Computed values

## Ga2AsCl [Pmn21]
r²SCAN+D3(BJ) results
remark: doubtful: it includes the strain energy of another functional's geometry
energy of formation: -0.51 eV per atom

## TiNbB2 [Amm2], (010) surface, 8.2 Å film
r2SCAN results
mean distance to the nearest neighbour: 2.049 Å
distance between the film's outermost nuclei: 6.488 Å
shortest distance between two atoms: 1.750 Å

## Bi2Te2Se [R-3m, no. 166], two-dimensional (2D) nanosheet, 1 layer
r2SCAN results
ionization potential: 5.57 eV

## IrLaGe3 [I4mm, no. 107], In_Ge (5-fold site), 1 in 15
r2SCAN results
lattice constant a: 4.474 Å
lattice constant c: 10.14 Å
mean distance from the doped site to its nearest neighbour: 2.591 Å
change in volume per atom: 1.538 %

## Co2NiSi6 [P-3m1, no. 164], O_i[0], 36-atom cell
PBEsol results
density of states within about 0.4 eV of the Fermi level: 0.244 states/eV per atom

## In2GaAlN4 [I-4], Si substituting for Ga, 1 in 4
PBE results
lattice constant a: 4.778 Å
lattice constant c: 9.291 Å
mean distance from the doped site to its 4 nearest neighbours: 1.796 Å
change in volume per atom: -0.797 %

## PtGe2 (platinum digermanide) [Pnnm, no. 58], Pt_Ge[0], 24-atom cell, Pt-rich
PET-OMAD-S (machine-learned potential) results
defect formation energy: 0.41 eV

## ε-tantalum mononitride [P-62m, no. 189], (10-10) facet, 15.1 Å film
PBE results
surface energy: 3.27 J/m²

## Ga4InAlP4As2 [Cm, no. 8], (010) facet, 5.9 Å film
r2SCAN results
ionization potential: 5.47 eV

## IrPtRh2Ni2Al6 [I4mm]
LDA results
remark: doubtful: it includes the strain energy of another functional's geometry
energy of formation: -0.90 eV per atom

## orthorhombic GeS [Pnma], sheet, 2 layers
r2SCAN results
electron affinity: 3.44 eV
experimental value: GeS (Pnma): electron affinity = 4.11 eV (photoemission ionisation energy minus band gap)

## Sn2Al19Cu3Ca6 [P1, no. 1], close pair
AM05 results
density of states within about 0.4 eV of the Fermi level: 0.292 states/eV per atom

## MnFeNi2 [I-4m2]
MACE-MPA-0 (machine-learned potential) results
remark: not the ground state; without LO-TO splitting
top optical phonon: 242 cm⁻¹

## Ta2Nb2SSe7 [Cm]
MACE-MPA-0 (machine-learned potential) results
remark: doubtful: it includes the strain energy of another functional's geometry
energy of formation: -0.81 eV per atom

## Al4P3As [Cm, no. 8], As_i[0], 48-atom cell, from the pure elements
r2SCAN results
defect formation energy: 3.95 eV

## Al3InO6 [R3, no. 146], Zr_Al (site 1 of 3), 1 in 12
RPBE results
calculated widest gap near the Fermi level: 3.208 eV
calculated gap between filled and empty levels: 0.000 eV